We ran MACE-MPA-0 (machine-learned potential) on rhombohedral InBP2 (No. 166) and found that its isotropic shear modulus μ (Hill approximation) is 12.91 GPa, its E_VRH is 36.37 GPa, its second-order elastic constant C11 is 124.0 GPa, its second-order elastic constant C12 is 73.56 GPa, its second-order elastic constant C13 is 49.11 GPa and its second-order elastic constant C33 is 63.56 GPa.
We ran PET-OMAD-S (machine-learned potential) on ScAu2Mg (Fm-3m) and found that its isotropic shear modulus μ (Hill approximation) is 38.47 GPa, its E_VRH is 102.4 GPa, its second-order elastic constant C11 is 132.0 GPa, its second-order elastic constant C12 is 85.59 GPa, its second-order elastic constant C44 is 53.98 GPa and its Poisson's ratio (Voigt–Reuss–Hill average) is 0.331.
We ran Stillinger-Weber (force field) on wurtzite ZnSe (P63mc) and found that its isotropic shear modulus μ (Hill approximation) is 27.08 GPa, its E_VRH is 71.02 GPa, its second-order elastic constant C11 is 100.5 GPa, its second-order elastic constant C12 is 45.30 GPa, its second-order elastic constant C13 is 42.39 GPa and its second-order elastic constant C33 is 103.2 GPa. Measurements on ZnSe (F-43m) find a shear modulus of 29.1 GPa. Measurements on ZnSe (zincblende, F-43m) find a Young's modulus of 67 GPa.
When B2 CoGa (Pm-3m) (on the lattice of CoAl) is calculated with MACE-MPA-0 (machine-learned potential), the isotropic shear modulus μ (Hill approximation) is 89.34 GPa, the E_VRH is 235.4 GPa, the second-order elastic constant C11 is 288.0 GPa, the second-order elastic constant C12 is 178.0 GPa, the second-order elastic constant C44 is 123.7 GPa and the Poisson's ratio (Voigt–Reuss–Hill average) is 0.317.
When hexagonal TaTiCo6 (No. 187) is calculated with EAM (force field), the isotropic shear modulus μ (Hill approximation) is 62.68 GPa, the E_VRH is 169.0 GPa, the second-order elastic constant C11 is 276.9 GPa, the second-order elastic constant C12 is 159.1 GPa, the second-order elastic constant C13 is 125.5 GPa and the second-order elastic constant C33 is 296.6 GPa.
We ran GFN1-xTB (tight binding) on tetragonal V3HfCN3 (No. 99) and found that its isotropic shear modulus μ (Hill approximation) is 106.4 GPa, its E_VRH is 274.3 GPa, its second-order elastic constant C11 is 407.8 GPa, its second-order elastic constant C12 is 147.6 GPa, its second-order elastic constant C13 is 115.3 GPa and its second-order elastic constant C33 is 386.8 GPa.
We ran DFT-PBEsol on Si3GeO8 (Immm) and found that its isotropic shear modulus μ (Hill approximation) is 185.7 GPa, its E_VRH is 455.2 GPa, its Γ-point frequency of the computational cell's topmost phonon branch is 904.4 1/cm, its excess enthalpy over a mechanical mixture of P42/mnm GeO2 and P42/mnm SiO2 is 18.64 meV/atom, its Poisson's ratio (Voigt–Reuss–Hill average) is 0.226 and its longitudinal wave velocity of the polycrystalline aggregate is 10.47 km s⁻¹.
We ran PET-OMAD-S (machine-learned potential) on tetragonal La2PTe (No. 123) and found that its isotropic shear modulus μ (Hill approximation) is 19.01 GPa, its E_VRH is 52.03 GPa, its Γ-point frequency of the computational cell's topmost phonon branch is 179.5 1/cm, its excess enthalpy over a mechanical mixture of Fm-3m LaTe and Fm-3m LaP is 26.31 meV/atom, its Poisson's ratio (Voigt–Reuss–Hill average) is 0.368 and its longitudinal wave velocity of the polycrystalline aggregate is 3.879 km s⁻¹.
When rhombohedral GaInN2 (No. 166) is calculated with DFT-PBEsol, the isotropic shear modulus μ (Hill approximation) is 110.6 GPa, the E_VRH is 279.9 GPa, the second-order elastic constant C11 is 358.9 GPa, the second-order elastic constant C12 is 138.1 GPa and the second-order elastic constant C13 is 95.30 GPa.
We ran PET-OMat-S (machine-learned potential) on tetragonal TiMoN (No. 109) and found that its isotropic shear modulus μ (Hill approximation) is 75.59 GPa, its E_VRH is 201.9 GPa, its second-order elastic constant C11 is 385.4 GPa, its second-order elastic constant C12 is 163.0 GPa, its second-order elastic constant C13 is 143.5 GPa and its second-order elastic constant C33 is 236.0 GPa.
We ran DFT-PBEsol on rhombohedral ScInN2 (No. 160) (+1.5% uniaxial strain along [11-20]) and found that its isotropic shear modulus μ (Hill approximation) is 45.96 GPa, its E_VRH is 124.2 GPa, its strain energy is 1.343 meV/atom, its σ (uniaxial, tension positive) is 2.017 GPa and its Poisson's ratio (Voigt–Reuss–Hill average) is 0.351.
We ran PET-OMAD-S (machine-learned potential) on wurtzite indium antimonide (started as Cmc21) and found that its isotropic shear modulus μ (Hill approximation) is 19.27 GPa, its E_VRH is 50.66 GPa, its total energy per atom referenced to the zinc-blende (B3) structure is 4.50 meV/atom, its Poisson's ratio (Voigt–Reuss–Hill average) is 0.315, its empirical Vickers hardness estimate is 2.910 GPa and its longitudinal wave velocity of the polycrystalline aggregate is 3.542 km s⁻¹. Experiment gives InSb (F-43m) a longitudinal speed of sound of 3.59 km/s (293 K). Experiment gives InSb (sphalerite, F-43m) a Poisson's ratio of 0.27 and a Knoop hardness of 2.2 GPa (25 g load). Experiment gives InSb (zincblende, F-43m) a shear modulus of 24.2 GPa (isotropic polycrystal average) and a Young's modulus of 61.9 GPa (isotropic polycrystal average).